Calculated properties

| Compound | Symmetry | System | Theory | Remark | Result | measured |
|---|---|---|---|---|---|---|
| HfZr4Ga | P4/mmm, No. 123 | - | WC | - | DOS near E_F (about ±0.2 eV) 1.156 states/eV per atom | - |
| gallium(II) telluride | R-3m, No. 166 | uniaxial [11-20] strain of -1.5% | rVV10 | - | DOS near E_F (about ±0.2 eV) 0.037 states/eV per atom; elastic strain energy 1.266 meV atom⁻¹; uniaxial stress (+ tensile, − compressive) -0.875 GPa | - |
| PdCu2 | Fd-3m, No. 227 | - | HSE12s | - | DOS near E_F (about ±0.2 eV) 0.229 states/eV per atom | - |
| B2 nickel monoaluminide | Pm-3m, No. 221 | uniaxial ε_[110] = +2%, ε_⊥ = 0 | optB88-vdW | - | DOS near E_F (about ±0.2 eV) 0.425 states/eV per atom; mean Fermi velocity ⟨v_F⟩ 6.974 10⁵ m/s; elastic strain energy 4.228 meV atom⁻¹; uniaxial stress (+ tensile, − compressive) 5.282 GPa | - |
| VCu2Al | Fm-3m, No. 225 | - | rSCAN | - | DOS near E_F (about ±0.2 eV) 0.794 states/eV per atom; mean Fermi velocity ⟨v_F⟩ 2.562 10⁵ m/s; spin polarization near E_F 48.83 %; largest local magnetic moment (spin contribution) 1.945 μB | - |
| Cu2NbAs2 | P-3m1, No. 164 | - | SG4 | - | DOS near E_F (about ±0.2 eV) 0.632 states/eV per atom | - |
| HfTiZn4Al2 | P-6m2, No. 187 | - | BEEF-vdW | - | DOS near E_F (about ±0.2 eV) 0.714 states/eV per atom | - |
| TaZr2S5Se | P3m1 | - | PBEsol | - | DOS near E_F (about ±0.2 eV) 0.470 states/eV per atom | - |
| Ca2RhGaN | P4/mmm, No. 123 | - | HSE06 | - | DOS near E_F (about ±0.2 eV) 0.446 states/eV per atom; G_H 36.96 GPa; aggregate Young's modulus Y (VRH) 95.91 GPa; elastic modulus C11 128.4 GPa; elastic modulus C12 10.95 GPa; elastic modulus C13 54.86 GPa | - |
| ordered WGe0.5Si1.5 | Cm, No. 8 | - | LDA | - | DOS near E_F (about ±0.2 eV) 0.114 states/eV per atom | - |
| BaY3 | P4/mmm, No. 123 | - | HSE06 | - | DOS near E_F (about ±0.2 eV) 1.570 states/eV per atom; mean Fermi velocity ⟨v_F⟩ 2.530 10⁵ m/s | - |
| Mg3AuGa3Ge2 | P-62m, No. 189 | - | LDA | - | DOS near E_F (about ±0.2 eV) 0.273 states/eV per atom | - |
| Ta2Al3 | Fdd2, No. 43 | - | r2SCAN | - | DOS near E_F (about ±0.2 eV) 0.545 states/eV per atom | - |
| Cu3SeF2 | Immm, No. 71 | - | HISS | - | DOS near E_F (about ±0.2 eV) 0.169 states/eV per atom | - |
| Ge4C | C2/m, No. 12 | - | HSE06 | - | DOS near E_F (about ±0.2 eV) 0.025 states/eV per atom | - |
| Au2In2Sb | P-3m1, No. 164 | uniaxial [11-20] strain of -3% | MS-B86bl | - | DOS near E_F (about ±0.2 eV) 0.386 states/eV per atom | - |
| PtAl4 | R-3m, No. 166 | - | r2SCAN-L | - | DOS near E_F (about ±0.2 eV) 0.387 states/eV per atom | - |
| Pd2AuZn3 | P4/mmm, No. 123 | +1% (001) biaxial strain | LDA (VWN) | - | DOS near E_F (about ±0.2 eV) 0.323 states/eV per atom | - |
| Hf2TiS2Se4 | P3m1, No. 156 | -4.5% (0001) biaxial strain, out-of-plane dimension fixed | r2SCAN+rVV10 | - | DOS near E_F (about ±0.2 eV) 0.152 states/eV per atom | - |
| CoSnSi | P2_1/m, No. 11 | - | HSE06 | - | DOS near E_F (about ±0.2 eV) 0.220 states/eV per atom | - |
| MnCrB2 | Amm2, No. 38 | - | r2SCAN+SOC | - | DOS near E_F (about ±0.2 eV) 0.495 states/eV per atom; largest local magnetic moment (spin contribution) 2.627 μB; maximum on-site orbital magnetic moment (absolute value) 0.010 μB | - |
| Mo2RhCu | Pmmm, No. 47 | - | r2SCAN | - | DOS near E_F (about ±0.2 eV) 0.627 states/eV per atom; mean Fermi velocity ⟨v_F⟩ 4.787 10⁵ m/s; isotropically averaged Drude plasma energy 6.355 eV; (ρλ)_avg over directions 7.768 10⁻¹⁶ Ω m² | - |
| CaNi4GeP2 | P4/mmm, No. 123 | - | AM05 | - | DOS near E_F (about ±0.2 eV) 0.584 states/eV per atom | - |
| Cs2Mg4Se3S | Amm2, No. 38 | - | PBEsol | - | DOS near E_F (about ±0.2 eV) 0.485 states/eV per atom | - |
| SnPb5Si2 | Amm2, No. 38 | - | vdW-DF2 | - | DOS near E_F (about ±0.2 eV) 0.369 states/eV per atom | - |
| MnTlAl2 | I4/mmm, No. 139 | - | HSE06 | not the ground state | DOS near E_F (about ±0.2 eV) 0.417 states/eV per atom; spin polarization near E_F -22.58 %; largest local magnetic moment (spin contribution) 4.374 μB | - |
| δ-Al3Ni2 | - | +0.75% [0001]/[11-20] shear strain | r2SCAN+rVV10 | - | DOS near E_F (about ±0.2 eV) 0.234 states/eV per atom; elastic strain energy 0.235 meV atom⁻¹; shearing stress 0.768 GPa | - |
| L21 MnFe2Si | - | uniaxial ε_[001] = +1.5%, ε_⊥ = 0 | r2SCAN | - | DOS near E_F (about ±0.2 eV) 0.950 states/eV per atom; mean Fermi velocity ⟨v_F⟩ 2.451 10⁵ m/s; spin polarization near E_F -9.48 %; largest local magnetic moment (spin contribution) 2.225 μB | - |
| LaAgGa2Al | Imm2, No. 44 | - | HISS+SOC | - | DOS near E_F (about ±0.2 eV) 0.213 states/eV per atom | - |
| B1 hafnium mononitride | - | - | PBEsol | - | DOS near E_F (about ±0.2 eV) 0.300 states/eV per atom; mean Fermi velocity ⟨v_F⟩ 11.03 10⁵ m/s; isotropically averaged Drude plasma energy 9.334 eV; (ρλ)_avg over directions 6.454 10⁻¹⁶ Ω m² | HfN (Fm-3m): plasma energy = 8.09 eV (film, 295 K, Drude-Lorentz fit to published optical spectra) |
| NiZn2 | P-3m1 | - | LDA | - | DOS near E_F (about ±0.2 eV) 0.602 states/eV per atom; mean Fermi velocity ⟨v_F⟩ 4.894 10⁵ m/s | - |
| TiGaAs | P4/nmm, No. 129 | - | LDA | - | DOS near E_F (about ±0.2 eV) 0.637 states/eV per atom | - |